Computed values

Calculations on La2NOCl (P3m1, No. 156) (on the lattice of Ac2NOCl) with SevenNet-l3i5 (machine-learned potential) yield a C11 of 70.27 GPa, a C12 of 31.20 GPa, a C13 of 12.42 GPa, a C33 of 37.87 GPa and a C44 of 1.07 GPa.
With HSE06, we obtain for Si6C5Sn (P3m1, No. 156) (at 1 GPa) a density of states within about 0.4 eV of the Fermi energy of 0.175 states/eV per atom.
With PET-OMAD-S+D3(BJ) (machine-learned potential), we obtain for alpha-tetrathiafulvalene (C6H4S4) (+1.5% biaxial strain in the (001) plane, other dimensions held) an E(ε) − E(0) of 0.575 meV atom⁻¹ and a direction-averaged in-plane stress σip (positive for tension) of 0.439 GPa.
With HSE06, we obtain for LaCoIn6 (P4/mmm, No. 123) a density of states within about 0.2 eV of the Fermi energy of 0.323 states/eV per atom, a shear modulus (VRH average) of 28.21 GPa, a VRH Young's modulus of 74.11 GPa, a C11 of 98.23 GPa, a C12 of 55.83 GPa and a C13 of 48.75 GPa.
With LAK, we obtain for Ti3Co2Au3 (P-62m, No. 189) (+3.38% shear strain between [11-20] and [0001]) a calculated band-gap energy of 0.00 eV.
With LDA, we obtain for Sc2Pt8Bi (P4/mmm, No. 123) (remark: doubtful: it includes the strain energy of another functional's geometry) a formation enthalpy of -0.77 eV per atom.
With MACE-MPA-0 (machine-learned potential), we obtain for ScHfCu4Ga2 (P4/mmm, No. 123) a bulk modulus K of 97 GPa.
Calculations on Ge3SnSe2Te2 (P4/mmm) with HSE06 yield a calculated band-gap energy of 0.00 eV.
With MACE-MPA-0 (machine-learned potential), we obtain for K4Pt2Te3Se (Cm, No. 8) (-0.8% biaxial strain in the (100) plane) an E(ε) − E(0) of 0.746 meV atom⁻¹ and a direction-averaged in-plane stress σip (positive for tension) of -0.463 GPa.
Calculations on Ni3Cd (I4/mmm) (on the lattice of Ni3Ga) with PET-OMat-S (machine-learned potential) yield a bulk modulus K of 275 GPa.
Calculations on Co5Pd4Ni (P3m1, No. 156) with PBEsol yield a maximum spin magnetic moment on a single atom of 1.912 μB.
Calculations on YRu (Pm-3m, No. 221) (-2.25% uniaxial strain along [111]) with MN12-SX yield a density of states within about 0.2 eV of the Fermi energy of 0.447 states/eV per atom and a Fermi velocity averaged over the Fermi surface of 9.925 10⁵ m/s.
With MACE-MPA-0 (machine-learned potential), we obtain for BaGa2B2Se7 (R32, No. 155) a formation enthalpy of -0.50 eV per atom.
With HSEsol, we obtain for Ni12In3Sn (P4/mmm, No. 123) a density of states within about 0.4 eV of the Fermi energy of 0.280 states/eV per atom, a spin polarization around the Fermi energy of 1.49 % and a maximum spin magnetic moment on a single atom of 0.604 μB.
With MS2, we obtain for Sc4TiSe3 (Cmmm) (remark: not the ground state) a density of states within about 0.2 eV of the Fermi energy of 0.652 states/eV per atom, a spin polarization around the Fermi energy of 3.03 % and a maximum spin magnetic moment on a single atom of 1.658 μB.
Calculations on Ir7Al3 (C2/m, No. 12) (+2% biaxial strain in the (010) plane) with PET-OMat-S (machine-learned potential) yield an E(ε) − E(0) of 10.08 meV atom⁻¹ and a direction-averaged in-plane stress σip (positive for tension) of 5.087 GPa.
Calculations on B2 MnPd (+2.4% biaxial strain in the (001) plane, other dimensions held) with PBEsol (remark: not the ground state) yield an orbital moment m_orb of the most strongly magnetic element of 0.006 μB and a direction-averaged in-plane stress σip (positive for tension) of 5.955 GPa.
With r²SCAN+rVV10, we obtain for CrGe2F6 (P-1, No. 2) a maximum spin magnetic moment on a single atom of 3.748 μB.
Experimentally, WC (P-6m2) has a volume of 10.32 Å³/atom (diffraction). Calculations on WC (F-43m) with BEEF-vdW yield a cell volume per atom of 13.0 Å³/atom.
With HSE06, we obtain for Rb2LiCrI6 (P-3m1, No. 164) (-2.25% biaxial strain in the (0001) plane) a calculated band-gap energy of 1.84 eV.
Calculations on ZrSnSe2S2 (P-4) (+0.8% biaxial strain in the (110) plane) with PBEsol (remark: doubtful) yield a harmonic mean of the directional hole effective masses of 1.072 m_0.
With vdW-DF2, we obtain for TiGeO4 (I-4, No. 82) (on the lattice of SiGeO4) a shear modulus (VRH average) of 5.71 GPa, a VRH Young's modulus of 16.00 GPa, a C11 of 41.24 GPa, a C12 of 11.60 GPa and a C13 of 27.96 GPa.
Calculations on MgIn2Se2S2 (C2, No. 5) with MACE-MPA-0+D3(BJ) (machine-learned potential) yield a bulk modulus K of 37 GPa.
With vdW-DF-cx, we obtain for Hf2ZrSiO8 (P-42m, No. 111) (remark: doubtful: it includes the strain energy of another functional's geometry) a formation enthalpy of -3.48 eV per atom.
Calculations on Sr2AgAuBi2 (P-4m2, No. 115) with HSE06 (remark: without LO-TO splitting) yield a maximum zone-center phonon frequency (no LO-TO splitting) of 133 cm^-1.
With r2SCAN, we obtain for Hf4MoSi3 (I4/mcm, No. 140) a formation enthalpy of -0.74 eV per atom.
With MEAM (force field), we obtain for CoPd2 (Immm, No. 71) (+1.5% biaxial strain in the (001) plane) a cell volume per atom of 13.6 Å³/atom.
Calculations on NiAgSn2 (P2_1/m, No. 11) (-4.5% uniaxial strain along [010]) with optPBE-vdW yield a density of states within about 0.2 eV of the Fermi energy of 0.372 states/eV per atom.
Calculations on V3S3Se2Te (P3m1, No. 156) with rev-vdW-DF2 yield a density of states within about 0.2 eV of the Fermi energy of 0.598 states/eV per atom, a spin polarization around the Fermi energy of -32.03 % and a maximum spin magnetic moment on a single atom of 0.830 μB.
Calculations on SiH8 (I-4m2) (at 2 GPa) with r²SCAN+D3(BJ) yield a lowest optical phonon frequency at Γ (imaginary shown as negative) of 61.19 cm^-1.
Calculations on CsNa2AsSe4 (I-42m, No. 121) (on the lattice of CsNa2SbSe4) with RS-DDH yield a calculated band-gap energy of 2.82 eV.
Calculations on Ni5Co2Sn (I4/mmm, No. 139) with r2SCAN yield a formation enthalpy of -0.03 eV per atom.